ordered Zr0.5Ti0.5Si2 [Pmmn], (010) face, 5.4 Å thick layer by LDA -> vacuum work function 4.60 eV
Cu2Mg3As2Te [P4/mmm], Bi-for-Te substitution (Bi_Te), 1/4 substitution by PBE (remark: doubtful: it includes the strain energy of another functional's geometry) -> substitution energy 1.56 eV
cubic potassium tetrahydridoborate [F-43m], (001) face, 10.0 Å thick layer by LDA -> computed electronic band gap 5.49 eV
TiAlC2 [R-3m], (10-10) surface, 4.4 Å film by PBE -> computed electronic band gap 0.00 eV
tetragonal copper monoiodide by PET-MAD-S 1.6+D3(BJ) (machine-learned potential) -> mean atomic volume 25.9 Å³/atom; vs expt.: CuI (F-43m): volume 29.08 Å³/atom (diffraction)
IrSrO3 [Cmcm] by LAK -> density of electronic states g(E) within roughly 0.4 eV on either side of the Fermi level 0.237 states/eV per atom, spin polarization ratio near the Fermi energy -67.28 %, largest local magnetic moment (spin contribution) 0.652 μB
BiSb3Te6 [Cm] by MACE-MPA-0 (machine-learned potential) (remark: doubtful: it includes the strain energy of another functional's geometry) -> heat of formation -0.18 eV atom⁻¹
wurtzite ZnO [P63mc], (10-10) surface, 11.4 Å film by PBE+D3 (remark: doubtful: it includes the strain energy of another functional's geometry) -> γ_surf 1.13 J/m^2
trirutile cobalt(II) tantalate by r2SCAN -> mean atomic volume 11.4 Å³/atom; vs expt.: volume 11.43 Å³/atom (diffraction)
Al2CuNi [P4/mmm], (110) face, 4.1 Å thick layer by PBEsol -> density of electronic states g(E) within roughly 0.2 eV on either side of the Fermi level 0.366 states/eV per atom
Ir9CeLa2 [R3m] by r2SCAN -> mass density 16.22 g/cc, avg. NN distance r_NN 2.754 Å, cell length a 5.359 Å, c lattice constant 26.51 Å, mean nearest-neighbour (NN) distance of lanthanum for a coordination number of 16 3.283 Å, mean nearest-neighbour (NN) distance of cerium for a coordination number of 16 3.262 Å
CdHgSeTe [P3m1], neutral Te vacancy, 36-atom cell by PBEsol -> average outward movement of the atoms coordinating the defect site -0.405 Å, maximum host-atom displacement 0.833 Å
Nb2V2CN3 [Cm], (010) surface, 7.6 Å film by PET-MAD-S 1.6 (machine-learned potential) -> γ_surf 2.63 J/m^2
SiCO4 [C2221] by MACE-MPA-0 (machine-learned potential) -> lowest optical phonon frequency at Γ (imaginary shown as negative) 83.69 cm-1
calcium metastannate (CaSnO3) [R-3], (0001) face, 20.3 Å thick layer by PBEsol -> electron affinity χ 1.34 eV
epsilon-titanium(II) hydride [I4/mmm], (101) face, 7.6 Å thick layer by LDA -> density of electronic states g(E) within roughly 0.2 eV on either side of the Fermi level 0.602 states/eV per atom
rocksalt baria, (110) face, 5.9 Å thick layer by HSE06@PBE -> electron affinity χ 1.36 eV; vs expt.: BaO (Fm-3m): electron affinity 1 eV (single crystal, approximate value, optical)
beta-GaS [P63/mmc], Cl substituting for S, 1 in 16 by r2SCAN+D3(BJ) -> computed maximum bandgap in the neighbourhood of the Fermi energy 1.100 eV, computed energy gap between occupied and unoccupied states 0.000 eV; vs expt.: undoped GaS (P63/mmc): band gap 2.5 eV
Hf3Sb [P63/mmc], (0001) face, 5.2 Å thick layer by PBE -> vacuum work function 4.01 eV
BeZnSnGeP4 [I-4], (100) surface, 10.8 Å film by r2SCAN -> electron affinity χ 4.90 eV
SbVC2 [R3m], sheet, 2-layer-thick film by LDA (remark: doubtful) -> electron affinity χ 5.72 eV
SnTiBa2O6 [Fm-3m] by PBE0 -> computed electronic band gap 5.38 eV
2H-molybdenum(IV) selenide [P63/mmc], W-for-Mo substitution (W_Mo), 1/8 substitution by PET-OMat-S+D3(BJ) (machine-learned potential) -> substitution energy 0.39 eV
r-boron nitride [R3m] by r2SCAN+rVV10 -> computed E_g^dir 5.380 eV; vs expt.: BN (hexagonal (h-BN), P63/mmc): smallest direct gap 6.4 eV (film, 300 K, photocurrent spectroscopy)